Simulation summary

Zn6SSe5 (space group Cm) was studied in r2SCAN, where its effective mass of electrons equals 0.14 m0. Within PBE, WMoSe4 (space group P-6m2, No. 187) is found to have an effective mass of electrons of 0.49 m0. zinc-blende GaN (space group F-43m) was studied in PBE, where its effective mass of electrons equals 0.13 m0. Experimentally, it has an electron mass of 0.15 m_e (zincblende, band edge). Sc2In2AlGaN6 (space group Cm, No. 8) ((2,2) superlattice) was studied in PBE, where its effective mass of electrons equals 0.22 m0. Cs2V2I3Br3 (space group P-3m1, No. 164) ((2,2) superlattice) was studied in RPBE (remark: not the ground state), where its effective mass of electrons equals 1.56 m0. Within r²SCAN+D3(BJ), Al2AsBi (space group P-4m2, No. 115) is found to have an effective mass of electrons of 0.08 m0. Within revTPSS, SrTiO3 (space group P4mm, No. 99) is found to have an effective mass of electrons of 0.60 m0. When SrTiO3 (Pm-3m) is measured, the electron mass is 1.5 mₑ (a cyclotron mass, at a low temperature, by quantum oscillations, on electron-doped single crystals). Within PBE, La2ScAlO6 (space group P4/mmm, No. 123) ((1,1) superlattice) is found to have an effective mass of electrons of 0.66 m0. Within vdW-DF-cx, HfZrO4 (space group Pc, No. 7) is found to have an effective mass of electrons of 1.39 m0. Within WC, Pb4S2SeTe (space group Pm) (remark: doubtful: the cells may differ in a second way, such as a distortion that only some of them made, so their differences needn't come from the stated change) is found to have an effective mass of electrons of 0.35 m0. Within r2SCAN, CsRbCu2S4 (space group Amm2) (1 + 1 superlattice) is found to have an effective mass of electrons of 0.86 m0. ZrSnSe2S2 (space group P3m1, No. 156) ((4,4) superlattice) was studied in PBE+D3(BJ) (remark: doubtful: the gap is so narrow that the bands may be inverted), where its effective mass of electrons equals 0.47 m0. 3R-MoSSe (space group R3m, No. 160) was studied in PBE+D3(BJ), where its effective mass of electrons equals 0.58 m0. Within PBEsol, HfZrSn2O8 (space group P-1, No. 2) ((1,1) superlattice) is found to have an effective mass of electrons of 0.39 m0. As2SSeI2 (space group Pmn21) was studied in LDA, where its effective mass of electrons equals 0.22 m0. Al3SbAs2 (space group P3m1, No. 156) was studied in r2SCAN, where its effective mass of electrons equals 0.12 m0.